Simulation summary

arsenolite (As4O6) (Fd-3m) was studied in r2SCAN meta-GGA, where its density equals 3.72 g/cm^3 and its energy of cohesion equals 4.08 eV per atom. Experimentally, it has a density of 3.87 g/cm³ (arsenolite, 298 K, X-ray density) and a cohesive energy of 4.1007 eV per atom (arsenolite, 0 K).
Within r2SCAN meta-GGA, a (001)-oriented surface of Na3Li2Cu5O6F2 (P21/m) is found to have a work function Φ of 3.65 eV.
Within TASK, orthorhombic zinc silicon nitride is found to have a calculated energy difference ΔEg between the smallest direct and fundamental band gaps in TASK of 0.27 eV.
Within r2SCAN meta-GGA, AlRhO3 (R-3) is found to have a density of 6.14 g/cm^3, a decomposition energy ΔEd (compound minus competing phases) of 103 meV per atom and an energy of cohesion of 5.53 eV per atom.
PbLa2Se4 (I-42d) was studied in r2SCAN+rVV10, where its bulk modulus equals 64 GPa.
A neutral vacant Ga site in TaW2Ga2B4 (Immm) was studied in r2SCAN meta-GGA, where its change in net spin moment caused by a single vacancy equals 0.00 Bohr magnetons.
Li2CaMgAl2N4 (P-1) was studied in an estimate of Ce³⁺'s light (PBEsol ΔSCF and a learned potential's force constants, scaled to measurement), where its estimated Ce³⁺ 5d→4f emission energy equals 1.62 eV.
Within r2SCAN meta-GGA, In2Mo5O10 (C2/m) (non-spin-polarized) is found to have a density of 7.23 g/cm^3, an energy of cohesion of 5.36 eV per atom and an electronic DOS g(EF) of 0.471 per eV per atom.
Within HSEsol, thiospinel ZnCo2S4 is found to have a calculated minimum direct band gap of 2.56 eV, a density of 4.84 g/cm^3 and a decomposition energy ΔEd (compound minus competing phases) of 37 meV per atom.
Within HSE06+D3, Cs2LiAlAs2 (Ibam) is found to have a magnetic moment per atom of 0.00 μ_B/atom.
Within r2SCAN meta-GGA, a (10-1)-oriented surface of copper metavanadate (Cmmm) is found to have a VBM depth below vacuum of 7.36 eV.
Within r2SCAN meta-GGA, Ta3B2C2 (P63/mmc) (face: (0 0 1), rich: C) is found to have a γ_(001) (most stable termination, C-rich limit) of 2.35 J/m² and a WF of the (001) termination with the lowest surface energy at the C-rich chemical potential limit of 6.48 eV.
Within HSE06 hybrid DFT, Cr8PaSn7GeAs7O48 (Cmm2) is found to have a calculated band gap Eg of 3.44 eV.
Within HSEsol, SrSiP2 (I-42d) is found to have a calculated minimum direct band gap of 1.75 eV, a calculated band gap with SOC of 1.75 eV, a density of 3.31 g/cm^3 and a decomposition energy ΔEd (compound minus competing phases) of 16 meV per atom.
Within r2SCAN+U, CuVO2 (C2/m) is found to have a site magnetic moment (max.) of 1.53 Bohr magnetons, a magnetic polarization J of 0.00 T and an energy change from FM to the most stable non-FM ordering of -26 meV per magnetic atom.
Within r2SCAN meta-GGA, Ti7Ta2Pd11 (P4mm) (no spin) is found to have a ΔHf of -0.53 eV per atom.
HfAu (P4/nmm) was studied in DFT (PBEsol), where its bulk modulus equals 157 GPa.
Bi6Cu2ThO8Br8 (I4/mmm) was studied in HSE06+D3, where its magnetic moment per atom equals 0.00 μ_B/atom.
Within r2SCAN+rVV10, CdF2·2H2O (C2221) is found to have a modulus of elasticity in shear of 18 GPa and a tensile modulus of 49 GPa.
BaAu2O4 (Cmmm) was studied in r2SCAN meta-GGA, where its magnetic moment per atom equals 0.00 μ_B/atom.
V9Te8 (P3m1) was studied in r2SCAN meta-GGA, where its V/N equals 22.2 Å^3/atom.
Within r2SCAN+U, Y2Mg2O5 (Pnnm) is found to have a V/N of 13.1 Å^3/atom.
Within HSE06 hybrid DFT, KAgO (I4/mmm) is found to have a ΔHf of -0.77 eV per atom.
Within r2SCAN meta-GGA, a (10-17)-oriented surface of Sc5O2N3 (R-3m) is found to have an E_surf of 1.62 J/m².